{"compound": "tetradymite-type Bi2Te2Se", "system": "[11-20], [1-100] shear strain component = +3.6%", "method": "r2SCAN+D4", "theoretical band gap [eV]": 0.53, "experimental value": "unstrained Bi2Te2Se (kawazulite, rhombohedral tetradymite-type, R-3m): band gap 0.3 eV (single crystal, 295 K, infrared reflectance with Kramers-Kronig analysis)"}
{"compound": "ZnMgPtSb", "space_group": "F-43m", "method": "N12", "remark": "without LO-TO splitting", "highest optical phonon frequency at Γ [1/cm]": 222}
{"compound": "YCuAu4", "space_group": "R3m", "method": "GGA-PBEsol", "resistivity–mean free path product in the basal plane [10⁻¹⁶ Ω m²]": 20.84, "ρλ along the c-axis [10⁻¹⁶ Ω m²]": 19.41, "Hill-averaged Poisson ratio": 0.383, "longitudinal sound speed in the polycrystalline material [km/s]": 3.616, "polycrystalline transverse sound velocity [km/s]": 1.576, "θ_D^el [K]": 203.2}
{"compound": "VMo2P3", "space_group": "R32", "method": "PET-OMAD-S (machine-learned potential)", "K_0 [GPa]": 206}
{"compound": "K4Na2Li2Te3Se", "space_group": "Fmm2", "method": "r²SCAN", "highest zone-center phonon frequency of the computed cell [1/cm]": 282.6, "formation energy referenced to the P-4m2 phases of K2NaLiTe2 and K2NaLiSe2 [meV per atom]": 8.082}
{"compound": "rock-salt zirconium carbide", "space_group": "Fm-3m", "method": "GGA-PBEsol", "mean atomic volume [Å3/atom]": 12.7, "experimental value": "volume 12.98 Å³/atom (298 K, diffraction)"}
{"compound": "CoPdNi2", "space_group": "R3m", "system": "+1.2% equibiaxial strain in (0001)", "method": "HSE", "mean density of states in a window of roughly ±0.2 eV centred on E_F [states/eV per atom]": 0.311, "electron spin polarization in an energy window around E_F [%]": -24.07, "largest atomic spin magnetic moment [Bohr magnetons]": 2.237, "elastic strain energy [meV per atom]": 18.24, "mean in-plane normal stress in the tension-positive convention [GPa]": 7.284}
{"compound": "wurtzite-kesterite silver zinc tin sulfide", "method": "HSE", "formation enthalpy [eV/atom]": -0.51}